Ag2CdSiTe3Se [Cm]
functional: r²SCAN+rVV10
density: 5.77 g cm⁻³
energy above the lowest-energy combination of other phases: 41 meV/atom
cohesive energy per atom: 3.07 eV/atom

(10-17) Ta5W2 surface [R-3m]
functional: r2SCAN
surface formation energy: 2.9 J m⁻²

RbGaSe2 [C2/c]
functional: r²SCAN+rVV10
V/N: 31 A^3/atom

NaPrTe2 [Fd-3m]
functional: HSE06
remark: 4f levels left out
theoretical minimum direct band gap: 1.63 eV
theoretical band gap including spin-orbit coupling: 1.34 eV

Ce2Ni5C3 [P4/mbm]
functional: r2SCAN
remark: the magnetic order is undecided
site magnetic moment (max.): 0.82 μ_B
volume magnetization μ0M: 0.15 T
modulus of the electron spin polarization P(EF): 65 %
energy gain of the FM state over the most stable alternative spin configuration: 3 meV per magnetic atom

BiIn2GaS6 [P2_1/m]
functional: G0W0@r²SCAN (with r²SCAN's spin-orbit coupling added)
theoretical smallest direct gap from G0W0 with spin-orbit coupling: 2.64 eV
theoretical difference between the direct and fundamental band gaps (G0W0+SOC): 0.05 eV

chromium(III) phosphide [Pnma]
functional: r2SCAN
V/N: 14 A^3/atom
expt.: volume 12.47 Å³/atom (diffraction)

Ti3Pt4Sb4 [I-42m]
functional: r2SCAN
V/N: 21 A^3/atom

Sr2GeSe4 [Pnma]
functional: r2SCAN
E_f: -1.5 eV/atom

CrFeCo4Al2 [R-3m]
functional: r2SCAN
V/N: 11 A^3/atom

(221) Ti2MnOs surface [Fm-3m]
functional: r2SCAN
surface formation energy: 2.4 J m⁻²

Cu2HfSe3 [C2/m]
functional: r2SCAN
r2SCAN high-frequency relative permittivity: 9.62

TaNi6Ga [P4/mmm]
functional: PBEsol
bulk modulus: 225 GPa

La2BiN [P2_1/m], treated as non-magnetic
functional: r2SCAN
E_f: -1.5 eV/atom

(221) CaCoPt2Si2 surface [Cmmm]
functional: r2SCAN
remark: on (221), S next to Ca, H to Pt
kinetic barrier to dissociation of surface-bound H2S with the r2SCAN meta-GGA: 0.21 eV
r²SCAN transition state energy for dissociative chemisorption of H2S: -0.589 eV

dithallium tritelluride [Cc]
functional: HSE06
theoretical band gap: 0.7 eV
expt.: Tl2Te3 (C2/c): band gap 0.7 eV (single crystal, conductivity and Hall effect)

Ca2GdO3 [P-3m1]
functional: r²SCAN+rVV10
elongation of the equilibrium crystal shape: 1
Wulff shape flatness: 1.02
average surface energy of the equilibrium crystal shape: 1.00 J m⁻²
formation energy of a 5 nm nanoparticle: -3.059 eV/atom

Ge2VO6 [C2/c]
functional: r²SCAN+U
density: 4.28 g cm⁻³
energy above the lowest-energy combination of other phases: 97 meV/atom

ThCu2Ge2 [C2/m]
functional: r2SCAN
net magnetization: 0.0 μB/atom

HgIn4Te3 [P-43m]
functional: r²SCAN+rVV10
bulk modulus: 33 GPa

(332) Th2Ge surface [I4/mcm]
functional: r2SCAN
surface formation energy: 1.3 J m⁻²

KGd(CO3)2 [C2/c]
functional: r2SCAN
remark: the magnetic order is undecided
site magnetic moment (max.): 6.87 μ_B
volume magnetization μ0M: 0.00 T
energy gain of the FM state over the most stable alternative spin configuration: 0.0 meV per magnetic atom

(1-11) Sr8Ta15SbO48 surface [P1]
functional: r2SCAN
surface formation energy: 1.3 J m⁻²

Zn16Al16O15N16S [Cm]
functional: r²SCANh
E_f: -1.7 eV/atom

(010) Mg3TeSe2 surface [Cc]
functional: the study of adsorption in HSE06 (starting from r²SCAN+rVV10's structures)
O adsorption energy (HSE06): 1.08 eV
S adsorption energy (HSE06): 0.43 eV
ΔΔE_ads(O − S) from HSE06 hybrid DFT: 0.65 eV

CsK2ScV2O8 [P-3m1]
functional: r2SCAN
G: 38 GPa
elastic modulus: 93 GPa

Cu3AlSe4 [I-42m]
functional: r2SCAN
V/N: 21 A^3/atom

Ga4AsP3 [Amm2]
functional: r²SCAN+rVV10
E_f: -0.5 eV/atom

Sr7Mg16NiP16 [Cm]
functional: PBEsol
net magnetization: 0.0 μB/atom

Fe2CrGe [Fm-3m]
functional: r2SCAN
site magnetic moment (max.): 2.18 μ_B
volume magnetization μ0M: 0.00 T
modulus of the electron spin polarization P(EF): 0.00 %
energy gain of the FM state over the most stable alternative spin configuration: -141 meV per magnetic atom

Ga4V2O9 [C2/m]
functional: HSE06
site magnetic moment (max.): 1.52 μ_B
volume magnetization μ0M: 0.00 T
energy gain of the FM state over the most stable alternative spin configuration: -13 meV per magnetic atom

NbFeSi2 [Pbam]
functional: r2SCAN
G: 125 GPa
elastic modulus: 303 GPa